First-principles data

Q: What does PET-MAD-S 1.6 (machine-learned potential) give for Zn₆S₅Se [P3m1]?
A: The cell volume per atom is 20.1 Å^3/atom.

Task: estimate the LAK result for In₂AlNSb₂ [I4̄m2] (-1% biaxial strain in the (001) plane).
Answer: cell volume per atom 26.8 Å^3/atom

Q: What does PBE+U give for Ba₅Co₂BiO₁₀ [Cm]?
A: The cell volume per atom is 16.9 Å^3/atom.

Q: What does PET-MAD-S 1.6 (machine-learned potential) give for TaNbSe₃ [P2₁/m] (at 2 GPa)?
A: The cell volume per atom is 20.2 Å^3/atom.

Q: What does PET-OMat-S (machine-learned potential) give for IrAgCd₄Al₂ [R3m] (at 5 GPa)?
A: The cell volume per atom is 19.1 Å^3/atom.

Q: What does CHGNet 0.3.0 (machine-learned potential) give for WMo₂ [Fmmm]?
A: The cell volume per atom is 16.1 Å^3/atom.

As measured, Na2SiO3 (Cmc21) has a volume of 12.58 Å³/atom (diffraction).
Task: estimate the DFT (PBE) result for Na2SiO3 [Cmc21].
Answer: cell volume per atom 13.3 Å^3/atom

Task: estimate the DFT (PBE) result for LiCu₂ [P6/mmm].
Answer: cell volume per atom 12.7 Å^3/atom

Q: What does Tersoff (force field) give for ordered Ge₀.₆₂₅Si₀.₃₇₅ [P3m1] (-2.4% uniaxial strain along [0001])?
A: The cell volume per atom is 21.3 Å^3/atom.

Task: estimate the PET-OMat-S+D3(BJ) (machine-learned potential) result for ordered Ga₀.₅Al₀.₅Sb [P3m1] (+0.5% uniaxial strain along [1-100]).
Answer: cell volume per atom 29.1 Å^3/atom

Task: estimate the SevenNet-0 (machine-learned potential) result for Ba₂NiMoSe₆ [Fm3̄m] (at 3 GPa).
Answer: cell volume per atom 24.7 Å^3/atom

Task: estimate the bond-order (force field) result for Cd5Se3Te2 [Imm2].
Answer: cell volume per atom 30.0 Å^3/atom

Experimentally, unstrained ScAlO3 (Pnma) has a volume of 9.30 Å³/atom (diffraction).
Task: estimate the RPBE result for ScAlO3 [R3c] (-3.6% uniaxial strain along [0001]).
Answer: cell volume per atom 9.9 Å^3/atom

Task: estimate the MACE-MPA-0 (machine-learned potential) result for Sc₂O₂Te [I4/mmm].
Answer: cell volume per atom 16.3 Å^3/atom

Task: estimate the PBE+D3(BJ) result for ordered Ge₀.₅Si₀.₅C [P6̄m2] (+0.5% uniaxial strain along [0001]).
Answer: cell volume per atom 14.5 Å^3/atom

Q: What does MACE-MPA-0 (machine-learned potential) give for GaAlO₃ [R32]?
A: The cell volume per atom is 9.3 Å^3/atom.

Task: estimate the PET-OMAD-S (machine-learned potential) result for anti-Ruddlesden-Popper Sr4P2O [I4/mmm] (+3% biaxial strain in the (001) plane).
Answer: cell volume per atom 26.8 Å^3/atom

Q: What does DFT (PBE) give for Sc₂AsPO₈ [I4̄m2] (+1% uniaxial strain along [100])?
A: The cell volume per atom is 11.5 Å^3/atom.

Q: What does PET-OMAD-S+D3(BJ) (machine-learned potential) give for Bi₃AlO₆ [R3] (-1.5% biaxial strain in the (0001) plane)?
A: The cell volume per atom is 13.5 Å^3/atom.

When Sr3Fe2O5Cl2 (I4/mmm) is measured, the volume is 15.31 Å³/atom (diffraction).
Q: What does PBE+D3(BJ) give for Sr₃Fe₂O₅Cl₂ [I4/mmm]?
A: The cell volume per atom is 15.2 Å^3/atom.

Q: What does DFT (PBEsol) give for GeSb₂Se₂Te₂ [R3̄m] (at 1 GPa)?
A: The cell volume per atom is 25.6 Å^3/atom.

Task: estimate the DFT (PBEsol) result for Hf₃SnO₈ [Amm2].
Answer: cell volume per atom 11.0 Å^3/atom

In experiments on ScSb (Fm-3m), the volume is 24.87 Å³/atom (diffraction).
Q: What does SCAN give for rock-salt ScSb [Fm-3m]?
A: The cell volume per atom is 25.2 Å^3/atom.

Q: What does DFT (PBEsol) give for ordered Sn₀.₅Si₀.₅O₂ [C2/c]?
A: The cell volume per atom is 18.0 Å^3/atom.

Q: What does PBE+D3(BJ) give for CuO₄I [I4̄2m]?
A: The cell volume per atom is 14.2 Å^3/atom.

Experimentally, MoS2 (P63/mmc) at ambient pressure has a volume of 17.73 Å³/atom (diffraction).
Q: What does DFT-LDA give for 2H-MoS₂ (at 1 GPa)?
A: The cell volume per atom is 16.6 Å^3/atom.

Q: What does SevenNet-l3i5 (machine-learned potential) give for Hf₂Sn₃O₁₀ [R3̄m]?
A: The cell volume per atom is 11.3 Å^3/atom.

Experiment gives unstrained Na2O (Fm-3m) a volume of 14.25 Å³/atom (diffraction).
Task: estimate the PET-OMat-S+D3(BJ) (machine-learned potential) result for antifluorite Na₂O (-1.2% uniaxial strain along [111]).
Answer: cell volume per atom 13.7 Å^3/atom

Q: What does DFT (PBEsol) give for ordered Sn₀.₁₂₅Ge₀.₈₇₅ [Pmm2]?
A: The cell volume per atom is 24.2 Å^3/atom.

Task: estimate the DFT (PBEsol) result for ordered Ge₀.₇₅Si₀.₂₅ [R3m].
Answer: cell volume per atom 22.2 Å^3/atom

Experiment gives unstrained ZnGeN2 (Pna21) a volume of 11.40 Å³/atom (diffraction).
Q: What does DFT-LDA give for ZnGeN₂ [P3m1] (+0.8% uniaxial strain along [11-20])?
A: The cell volume per atom is 11.3 Å^3/atom.

Experiment gives Co9S8 (Fm-3m) a volume of 14.39 Å³/atom (diffraction).
Q: What does DFT (PBE) give for pentlandite Co₉S₈?
A: The cell volume per atom is 13.8 Å^3/atom.